Calculated properties

We ran SevenNet-l3i5 (machine-learned potential) on ordered Na₀.₅Li₀.₅Se (P6₃/mmc) and found that its lowest Γ-point phonon frequency excluding acoustic modes (imaginary reported as negative) is 23.40 cm-1. When orthorhombic NaOH is calculated with PBE (remark: doubtful), the lattice parameter b is 11.47 Å and the average nearest-neighbor distance is 1.426 Å. In the lab, it shows b = 11.378 Å (294 K, X-ray diffraction, on the paper's own axes). When B1 VC (ε_biax = +2% in the (001) plane) is calculated with r2SCAN, the crystallographic density D_x is 5.679 g/cm3, the average nearest-neighbor distance is 2.056 Å, the smallest first-neighbour distance of carbon is 2.056 Å, the longest C–X distance (X = first-shell neighbor) is 2.116 Å and the ε_⊥ (normal to the (001) plane) is -0.862 %. In experiments on unstrained VC (cubic, Fm-3m), the density is 5.71 g/cm³ (theoretical (fully dense)). When anatase (TiO₂) (ε_biax = -1% in the (110) plane) is calculated with RPBE (remark: without LO-TO splitting), the highest optical phonon frequency at Γ is 592 cm-1. As measured, unstrained TiO2 (anatase, I41/amd) has a highest zone-centre phonon of 639 cm⁻¹ (powder, Raman). When SnGePbSiO₈ (Imm2) is calculated with PBEsol, the K_0 is 206 GPa. We ran HSE06 on SnHfS₄ (P2/m) and found that its calculated bandgap energy is 0.84 eV. We ran GLLB-SC on NbCu₃Se₂S₂ (Cmm2) (biaxially strained by +1% in the (001) plane, cell otherwise fixed) and found that its m_h* (harmonic average over directions) is 0.668 m_0. When rock-salt SnSb (+1% uniaxial strain parallel to [001]) is calculated with r2SCAN, the volume is 29.1 Å³ per atom. In experiments on unstrained SnSb (Fm-3m), the volume is 28.79 Å³/atom (diffraction).